Calculated properties

With PBEsol+D3(BJ), we obtain for Te2SeSO8 in Cm (remark: doubtful: it includes the strain energy of another functional's geometry) a formation energy of -1.08 eV atom⁻¹.
With DFT (r2SCAN), we obtain for HgNiYSi$_2$ in I-4m2, no. 119 a lowest zone-center optical phonon frequency (negative if imaginary) of 78.48 1/cm.
With r2SCAN+SOC, we obtain for Cu$_3$Ca$_2$ in P-3m1, no. 164 an average volume per atom of 23.7 Å³ per atom.
With PET-OMAD-S (machine-learned potential), we obtain for InIr$_2$Zr in Fm-3m, no. 225 an average volume per atom of 16.9 Å³ per atom.
With Stillinger-Weber (force field), we obtain for Zn$_2$Hg$_2$Se$_3$Te in R3m, no. 160 a C44 of 21.68 GPa, a Poisson's ratio ν$_H$ in the Hill approximation of 0.326, a longitudinal sound velocity v$_l$ (polycrystalline) of 3.644 km/s, a S-wave velocity of the polycrystalline material of 1.851 km/s and a Debye temperature derived from elastic moduli of 206.4 K.
With AM05, we obtain for Co$_3$Mo in Pmmn, no. 59 a net magnetic moment μ of 0.30 Bohr magnetons per atom.
With DFT-PBEsol, we obtain for Ga$_7$PBi$_6$ in I-4m2, no. 119 (remark: without LO-TO splitting) a top zone-centre optical mode of 270 1/cm.
With hybrid DFT (HSE06), we obtain for Al$_2$GaInB$_2$Sb$_6$ in Cm, no. 8 a formation energy of 0.14 eV atom⁻¹.
With DFT (r2SCAN), we obtain for HgCd$_2$S$_2$Te in Imm2, no. 44 (+3% biaxial strain in the (010) plane) (remark: without LO-TO splitting) a top zone-centre optical mode of 257 1/cm.
Calculations on Al$_2$In$_3$P$_2$Sb$_3$ in R3m, no. 160 with DFT (LDA) yield a Voigt–Reuss–Hill shear modulus of 28.79 GPa, a modulus of elasticity (Hill average) of 74.13 GPa, a C11 of 101.0 GPa, a C12 of 40.10 GPa, a C13 of 32.48 GPa and a C33 of 110.8 GPa.
With MACE-MPA-0 (machine-learned potential), we obtain for AlPd$_2$LaMg in I-4m2, no. 119 a formation energy of -0.75 eV atom⁻¹.
Calculations on WZnS$_4$ in P2/c, no. 13 with rVV10 yield a formation energy of -0.53 eV atom⁻¹.
With DFT (r2SCAN), we obtain for Sn$_2$Cu$_2$Sr in C2/m, no. 12 a lattice parameter a of 11.27 Å, a unit-cell edge length b of 4.319 Å, a c lattice constant of 4.834 Å, a crystal density of 6.716 g/cm3, an average nearest-neighbor distance ⟨d$_{NN}$⟩ of 2.713 Å and a lattice angle β of the conventional cell of 108.1 deg. As measured, it has a = 11.197, b = 4.322, c = 4.859 Å (single crystal, diffraction, on the paper's own axes).
With DFT-PBEsol, we obtain for W in Pm-3n a longitudinal sound velocity v$_l$ (polycrystalline) of 5.188 km/s, a S-wave velocity of the polycrystalline material of 2.756 km/s and a Debye temperature derived from elastic moduli of 364.1 K. Experiment gives W (Im-3m) a Debye temperature of 310 K (approximate value). Experiment gives W (Pm-3n) a longitudinal speed of sound of 4.907 km/s (film, picosecond ultrasonics). Experiment gives W (bcc, Im-3m) a transverse speed of sound of 2.865 km/s (polycrystal, powder-sintered, density 18.780 g/cm3).
Calculations on Ba2MnTeO6 in Fm-3m (+0.75% biaxial strain in the (001) plane) with MACE-MPA-0 (machine-learned potential) (remark: not the ground state) yield a lowest zone-center optical phonon frequency (negative if imaginary) of 96.43 1/cm.
Calculations on Cd$_2$B in P-3m1, no. 164 with DFT-PBEsol (remark: without LO-TO splitting) yield a top zone-centre optical mode of 569 1/cm.
Calculations on Li$_2$RbOCl in P4/mmm, no. 123 with DFT (r2SCAN) yield a formation energy of -1.67 eV atom⁻¹.
With DFT-PBEsol, we obtain for ZnAu$_3$ in Cmmm, no. 65 (remark: without LO-TO splitting) a top zone-centre optical mode of 179 1/cm.
Calculations on NbAgK$_2$O$_4$ in I-4, no. 82 with DFT (r2SCAN) yield an average volume per atom of 19.2 Å³ per atom.
Calculations on Ti2PdB2 in Cmmm with TM (remark: doubtful: it includes the strain energy of another functional's geometry) yield a formation energy of -0.87 eV atom⁻¹.
Calculations on Zn$_3$HgSTe$_3$ in Amm2, no. 38 with HSEsol yield a calculated bandgap of 0.87 eV.
Calculations on PtAg3 in P63/mmc with DFT-PBEsol yield a formation energy of 0.03 eV atom⁻¹.
With r2SCAN+D3(BJ), we obtain for Zr$_2$SnS$_3$Se$_3$ in P3m1, no. 156 (remark: without LO-TO splitting) a top zone-centre optical mode of 334 1/cm.
With PET-OMAD-S (machine-learned potential), we obtain for ordered CdS$_{0.5}$Te$_{0.5}$ in Pmn2$_1$, no. 31 (at 1 GPa) a lowest zone-center optical phonon frequency (negative if imaginary) of 28.16 1/cm.